Calculated properties

[PBEsol] rhombohedral GeSb2Se2Te2 (R-3m, #166): frequency of the lowest Γ-point optical mode (negative values denote imaginary frequencies) = 32.64 1/cm
[PBE] NbWMo, (010)-oriented slab, approximately 9 Å thick, indexed in the ordered unit cell, with Co on the outermost Mo sites: magnetic moment = 0.2 μB/atom
[PBE+D3(BJ)] cristobalite-type BAsO4 (I-4): calculated maximum gap around the Fermi energy = 4.384 eV, calculated energy separation between the highest filled and lowest empty states = 4.384 eV
[LDA] trigonal Ga2AlAs3 (P3m1, #156), (11-20) facet, 4.1 Å slab: ionization energy = 5.5 eV
[PBEsol] monoclinic Rh2Al9 (P21/c, #14): volume = 16 A^3/atom; vs observed: volume = 16.11 Å³/atom (diffraction)
[PBEsol] trigonal Zr3CN2 (P-3m1, #164): volume = 12 A^3/atom
[r²SCAN+D3(BJ)-ATM] wurtzite aluminum arsenide, neutral Al vacancy, supercell of 72 atoms, under aluminum-rich conditions (remark: doubtful: it includes the strain energy of another functional's geometry): formation energy = 4.6 eV
[PET-OMat-S+D3(BJ) (machine-learned potential)] triclinic ordered Hg0.25Mg0.625Zn0.125S0.5Se0.5 (P1, #1): ΔE_f = -1.0 eV per atom
[PBE] Co2GeSi (P21), (100) surface, 4.5 Å film: work function φ = 4.5 eV
[r²SCAN+rVV10] monoclinic CuCrBr4 (P2/m, #10): ΔE_f = -1.0 eV per atom
[r2SCAN] rutile-type ruthenium(IV) oxide, (100) facet, 11.2 Å slab: density of states within about 0.2 eV of the Fermi energy = 0.541 states/eV per atom
[r²SCAN+rVV10] monoclinic Sn4Ge2Se3Te3 (Pm, #6), Sb at the Te position (site 1 of 3), 1/6 substitution (remark: doubtful: it includes the strain energy of another functional's geometry): substitutional energy = 0.6 eV
[MACE-MPA-0 (machine-learned potential)] monoclinic yttrium niobate (P2/c, #13): volume = 13 A^3/atom; vs observed: YNbO4 (C2/c): volume = 12.36 Å³/atom (diffraction)
[LDA] Pt2GeSi (Pmn21), (100) surface, 3.7 Å film: density of states within about 0.2 eV of the Fermi energy = 0.540 states/eV per atom
[LDA] ZnAl2P2I2 (Fmm2), sheet, 2 layers (remark: doubtful): ionization energy = 5.1 eV
[PBE] tetragonal FePtNi6 (P4/mmm, #123): density of states within about 0.4 eV of the Fermi energy = 1.182 states/eV per atom, DOS spin polarization near E_F = -49.47 %, largest local spin magnetic moment μ_spin = 2.818 μ_B
[r2SCAN] Rb2MnS2 (Ibam), Cu substituting for Mn, 1 in 6 (remark: not the ground state): lattice constant a = 6.986 angstrom, lattice parameter b = 13.31 angstrom, cell length c = 6.357 angstrom, mean distance between the dopant and its 4 nearest neighbours = 2.378 angstrom, relative variation of the volume per atom = -1.461 %
[GFN1-xTB (tight binding)] monoclinic B2NAs (Pm, #6), neutral As vacancy (site 1 of 3), 24-atom supercell (remark: doubtful: this method may have relaxed the cell to another structure than the given one): density of states within about 0.4 eV of the Fermi energy = 0.200 states/eV per atom
[PBEsol] rhombohedral copper chromium diselenide (R3m, #160): magnetic moment = 0.8 μB/atom
[r2SCAN] rhombohedral Sb3AsSe3 (R3m, #160), S at the As position, 1/4 substitution: substitutional energy = 1.6 eV
[HSE06] wurtzite magnesium oxide, (10-10) facet, 11.4 Å slab: ionization energy = 6.5 eV; vs observed: MgO (Fm-3m): ionisation energy = 6.7 eV (MIES)
[PET-OMat-S (machine-learned potential)] tetragonal RhCoAl2 (P4/mmm, #123), neutral Al-on-Rh antisite defect, 32-atom supercell, referenced to the pure elements: formation energy = 2.4 eV
[PBE] monoclinic CaMn5S6 (C2/m, #12), (100) facet, 5.5 Å slab (remark: not the ground state): work function φ = 4.5 eV
[PBEsol] tetragonal KLaHf2O6 (I-42m, #121), Na at the K position, 1/4 substitution: substitutional energy = 0.2 eV
[PBE] trigonal Zn5CdS6 (P31m, #157): calculated energy band gap = 1.8 eV
[MACE-MPA-0 (machine-learned potential)] rhombohedral CdBe3SSe3 (R3m, #160), neutral Cd vacancy, 32-atom supercell, referenced to the pure elements: formation energy = 1.3 eV
[LDA] orthorhombic MnCrAl2O4Cl4 (Fmm2, #42) (remark: doubtful: it includes the strain energy of another functional's geometry): energy relative to the composition-weighted average of CrAlO2Cl2 and MnAlO2Cl2 in their Pmm2 forms = -7.102 meV/atom
[PBE] tetragonal IrPd2NiGe2 (P-4m2, #115), (001) facet, 19.3 Å slab: average nearest-neighbor distance = 2.483 angstrom, slab thickness between the outermost nuclei = 17.15 angstrom, smallest interatomic separation = 2.446 angstrom
[PBE] rhombohedral BaAl2TiO6 (R-3, #148), Ge at the Al position, 1/8 substitution: lattice constant a = 5.054 angstrom, cell length c = 19.02 angstrom, mean distance between the dopant and its 6 nearest neighbours = 1.954 angstrom, relative variation of the volume per atom = 1.125 %
[PBE] rhombohedral GaAlO3 (R3c, #161), Hg at the Ga position, 1/8 substitution: substitutional energy = 6.3 eV
[LDA] rhombohedral TiWC2 (R-3m, #166): lattice constant a = 3.024 angstrom, cell length c = 14.89 angstrom, ρ_calc = 10.81 g/cm^3, average nearest-neighbor distance = 2.138 angstrom, smallest interatomic separation = 2.134 angstrom
[r2SCAN] hexagonal AgIn3 (P63/mmc, #194): density of states within about 0.4 eV of the Fermi energy = 0.380 states/eV per atom